DFT results

| Compound | Space group | System | Functional | Remark | Volume [Å³/atom] | measured |
|---|---|---|---|---|---|---|
| Zr4CN3 | #166 | at 6 gigapascals | vdW-DF3-opt1 | - | 11.9 | - |
| NbW5Ta2 | #139 | - | LDA | - | 16.0 | - |
| iridium monosilicide | #129 | - | r2SCAN | - | 13.9 | IrSi (Pnma): volume 13.99 Å³/atom (diffraction) |
| Sr3Ca3Pt3Ag2Au | #5 | - | optB88-vdW | - | 26.3 | - |
| CsClF6 | #148 | - | LDA | - | 14.9 | - |
| PbSbTe3 | #11 | - | r²SCAN+rVV10 | - | 32.9 | - |
| V3Re | #225 | - | LAK | - | 14.0 | - |
| CoTe5 | #10 | - | HSE06 | doubtful: it relaxed to a cell whose proportions differ from the given one's by over 8% | 30.0 | - |
| V2Rh | Fd-3m | - | PET-OMat-S (machine-learned potential) | - | 13.5 | - |
| RuCoAl | #63 | - | PET-OMat-S (machine-learned potential) | - | 13.0 | - |
| InGaPAs | #17 | - | MACE-MPA-0 (machine-learned potential) | - | 25.1 | - |
| Na2TeI6 | #162 | - | LDA | - | 36.0 | - |